With revPBE, we obtain for Magnéli phase V4O7 a volume of 10.4 Å³/atom. In the lab, it shows a volume of 9.82 Å³/atom (diffraction).

With PBEsol, we obtain for orthorhombic perovskite ZrSrO3 (#62) a volume of 13.7 Å³/atom. Experimentally, it has a volume of 13.79 Å³/atom (diffraction).

Calculations on alpha-Ta2C (P-3m1) with HSE06 yield a volume of 13.6 Å³/atom. Experiment gives it a volume of 13.77 Å³/atom (293 K, diffraction).

With PBE+D3, we obtain for rutile TiO2 a volume of 10.5 Å³/atom. Experimentally, it has a volume of 10.39 Å³/atom (300 K, diffraction).

With HSEsol, we obtain for Ta2K3AsS11 (#9) a volume of 24.6 Å³/atom. When Ta2K3AsS11 (Cc) is measured, the volume is 24.22 Å³/atom (100 K, diffraction).

With RPBE, we obtain for dhcp La (#194) a volume of 39.1 Å³/atom. As measured, La (P63/mmc) has a volume of 37.42 Å³/atom (diffraction).

With PBEsol, at 300 K with vibrations, on the crystal relaxed again in that, we obtain for B2 RuAl (Pm-3m) a volume of 13.3 Å³/atom. When it is measured, the volume is 13.39 Å³/atom (diffraction).

With BEEF-vdW, we obtain for α-CaH2 a volume of 12.2 Å³/atom. As measured, it has a volume of 12.23 Å³/atom (293 K, diffraction).